Calculated properties

Formula, Space group, Case, Theory, Volume [Å3/atom], lab value
Lu5Se4P, I4/mmm, -, SOGGA11, 22.4, -
Nb2GaC MAX phase, P63/mmc, -0.5% uniaxial strain along [0001], BEEF-vdW, 14.6, -
Ni5Cu3, R-3m, -, SevenNet-0 (machine-learned potential), 11.1, -
Cs2TcFCl5, I4mm, -, GGA-PBEsol, 28.0, -
CoCu6Al, P4/mmm, -, GGA-PBEsol, 11.5, -
Pd2AgCu2In, P-6m2, -, r²SCAN, 15.2, -
Pb4SSe2Te, I-42m, -, GGA-PBEsol, 39.5, -
V3B4, Immm, at p = 4 GPa, r²SCAN, 8.3, V3B4 (Immm) at ambient pressure: volume 8.52 Å³/atom (diffraction)
ZrIr3Ge2Si2, Pm, -, r2SCAN+rVV10, 16.7, -
Pb2HgSnSe2S2, Pm, -, GGA-PBEsol, 25.4, -
NiWSe4, P2/c, uniaxially strained by +1.5% along [100], GGA-PBEsol, 18.5, -
NbWPd8, P4/m, -, GGA-PBEsol, 14.7, -
Hf2SnS4Se2, P3m1, +0.75% (0001) biaxial strain, rev-vdW-DF2, 23.7, -
Ca8Zn6CdSn, Cmmm, -, GGA-PBEsol, 24.6, -
YAgAl, C2/m, -, N12, 21.1, -
Mg2Pb2SbPAs2, P1, -, HSE, 29.8, -
ilmenite CdTiO3, R-3, -, GGA-PBEsol, 11.8, volume 11.85 Å³/atom (diffraction)
BaCu2O3, Cmmm, -0.5% (001) biaxial strain, GGA-PBEsol, 14.7, -
HfMo6P4, P-6m2, at 3 GPa, GGA-PBEsol, 14.3, -
Na2SnS2Te, Imm2, -, HSE, 32.1, -
Ba6IrO, P-31m, -, vdW-DF3-opt2, 44.7, -
C10H10O2S2, C2/c, -0.75% (010) biaxial strain, PET-OMAD-S+D3(BJ) (machine-learned potential), 9.7, "unstrained C10H10O2S2 (C2/c): volume 10.54 Å³/atom (153 K, diffraction)"
NbPt6Ga, P4/mmm, -, WC, 15.3, -
BaSn2Te3, P-3m1, uniaxially strained by -1.2% along [0001], PET-OMat-S (machine-learned potential), 36.7, -
TiRu2MoN4, P-3m1, at p = 3 GPa, mBEEF, 9.8, -
CoCuInSb, P2/m, uniaxially strained by -0.8% along [010], MACE-MPA-0 (machine-learned potential), 18.1, -
Hf2MoSe4Te2, P-6m2, -, r2SCAN+rVV10, 26.0, -
Hf3Ta3Si4, Amm2, uniaxially strained by -2% along [100], r²SCAN, 16.5, -
SrPd2AsP3, Imm2, +0.8% (010) biaxial strain, r2SCAN+SOC, 20.5, -
MnCo3, P6_3/mmc, -, MEAM (force field), 11.2, -
SeO2, P42/mbc, -3.6% uniaxial strain along [100], rev-vdW-DF2, 14.5, "unstrained SeO2 (P42/mbc): volume 14.75 Å³/atom (286 K, diffraction)"
PdAuAg2Ga6, P2, -, MACE-MPA-0 (machine-learned potential), 18.5, -